First-principles data

Q: What does rVV10 give for monoclinic PbB2SO2F2 (space group Cm)?
A: The bulk modulus B_0 is 50 GPa.

Q: What does r²SCAN give for monoclinic YCuZn (space group C2/m)?
A: The dimensionless electron–phonon coupling λ_el-ph is 0.499 and the 300 K electron mean free path is 4.428 nm.

Q: What does HSE give for h-boron nitride (space group P63/mmc) (applied [0001]–[1-100] shear of +3%)?
A: The computed E_g (direct) is 5.918 eV.
Experiment gives BN (hexagonal (layered), P63/mmc) a smallest direct gap of 6.42 eV (film, 300 K, photocurrent excitation spectroscopy).

Q: What does GGA-PBEsol give for rhombohedral KN3 (potassium azide) (space group R-3m) (applied [1-100]–[11-20] shear of +6.75%)?
A: The static k value is 4.6.
As measured, unstrained KN3 (I4/mcm) has a static permittivity of 6.9.

Q: What does r²SCAN give for tetragonal ZrNi2Si2 (space group I4/mmm) (biaxial ε_∥ = -2.25%, (110) plane) (remark: without LO-TO splitting)?
A: The maximum zone-center phonon frequency (no LO-TO splitting) is 520 1/cm.

Q: What does GGA-PBEsol give for CrMo3Ru2 (space group R-3m) (+2.4% biaxial strain in the (11-20) plane, other dimensions held) (remark: doubtful)?
A: The density of states within about 0.2 eV of the Fermi energy is 0.742 states/eV per atom.

Task: estimate the r²SCAN result for InAl5AsSb5 (space group P3m1) (+3% biaxial strain in the (11-20) plane, other dimensions held) (remark: without LO-TO splitting).
Answer: maximum zone-center phonon frequency (no LO-TO splitting) 334 1/cm

Q: What does r²SCAN give for orthorhombic Li2PbS3 (space group Imm2)?
A: The electron effective mass m* is 0.44 m₀.

Task: estimate the HSE result for rhombohedral Y6BiO12 (space group R-3) (-0.8% axial strain in the [0001] direction).
Answer: volume 13.8 Å^3/atom

Task: estimate the GGA-PBEsol result for monoclinic Rb2NaInI3Cl (space group Pm).
Answer: average high-frequency dielectric constant 3.634 and mean long-wavelength refractive index 1.906

Q: What does GGA-PBEsol give for tetragonal IrPt4Al5 (space group P4/m)?
A: The volume is 14.2 Å^3/atom.

Task: estimate the r²SCAN result for La2Ge2Se (space group R-3m) (at 8 GPa).
Answer: volumetric change -9.328 %

Task: estimate the PET-MAD-S 1.6 (machine-learned potential) result for cubic Rb2LiScF6 (space group Fm-3m).
Answer: volume 14.3 Å^3/atom

Q: What does BEEF-vdW give for trigonal Ta5MoCN5 (space group P3m1)?
A: The computed band gap is 0.00 eV.

Q: What does r²SCAN give for Ti4GaN2S (space group P-6m2)?
A: The formation energy per atom is -1.54 eV per atom.

Task: estimate the GLLB-SC result for hexagonal delafossite ScCuO2.
Answer: computed band gap 4.48 eV
In the lab, ScCuO2 (phase not stated) shows an optical gap of 3.3 eV.

Q: What does TM give for tetragonal AlB4N5 (space group I-4m2) (pressure: 7.5 GPa)?
A: The volume is 6.5 Å^3/atom.

Q: What does LDA give for rhombohedral SnTe (tin telluride) (space group R-3m)?
A: The volume is 30.9 Å^3/atom.
When SnTe (Fm-3m) is measured, the volume is 31.55 Å³/atom (diffraction).

Task: estimate the PET-MAD-S 1.6 (machine-learned potential) result for orthorhombic Sc4NS3 (space group Cmmm).
Answer: volume 16.0 Å^3/atom

Task: estimate the r²SCAN+rVV10 result for rhombohedral BeMn3Se4 (space group R3m) (remark: not the ground state).
Answer: volume 23.3 Å^3/atom

Q: What does r²SCAN give for Pd2AgZn (space group Fm-3m) (at 16 GPa) (remark: without LO-TO splitting)?
A: The maximum zone-center phonon frequency (no LO-TO splitting) is 235 1/cm.

Q: What does WC give for monoclinic InGaV2O8 (space group C2/m) (remark: doubtful: it includes the strain energy of another functional's geometry)?
A: The alloy formation enthalpy from the Cmcm parent compounds InVO4 and GaVO4 is -0.877 meV/atom.

Task: estimate the GGA-PBEsol result for tetragonal InTiAl2Sb4 (space group I-4) (remark: without LO-TO splitting).
Answer: maximum zone-center phonon frequency (no LO-TO splitting) 299 1/cm

Q: What does HSE give for cadmium tin phosphide chalcopyrite (applied [110]–[001] shear of +1.5%)?
A: The computed E_g (direct) is 1.143 eV, the strain energy per atom is 0.792 meV/atom and the τ is 0.664 GPa.
In experiments on unstrained CdSnP2 (chalcopyrite, I-42d), the band gap is 1.17 eV (298 K, direct).